| Crystal | Space group | System | Theory | Remark | net magnetization [μB per atom] | measured |
|---|---|---|---|---|---|---|
| orthorhombic Mn₅Fe | No. 65 | - | DFT (LDA) | - | 3.27 | - |
| In2Fe2STe3 | P3m1 | - | rev-vdW-DF2 | - | 0.38 | - |
| hexagonal CrAu₃ | No. 194 | FM configuration | optB86b-vdW | - | 1.07 | - |
| rhombohedral GaCoF₆ | No. 148 | +0.75% strain applied along the [0001] axis | v2-sregTM | - | 0.50 | - |
| hexagonal CoCd | No. 191 | up-up-down magnetic order | PBEsol+SOC | doubtful | 0.15 | - |
| Ti3VCrN5 | R3m | +1% biaxial strain in the (0001) plane | DFT-HSE06 | doubtful: the cell isn't fully relaxed | 0.38 | - |
| monoclinic BaAg₂IrF₈ | No. 10 | biaxial ε∥ = +4.5%, (100) plane | DFT-HSE06 | - | 0.08 | - |
| tetragonal Mn₄NiAl₅ | No. 123 | biaxial ε∥ = -2%, (100) plane | DFT-PBEsol | - | 0.85 | unstrained Ni0.2Mn0.8Al (alloy, Pm-3m): saturation moment per atom 0.62 μB (4 K, vibrating sample magnetometry) |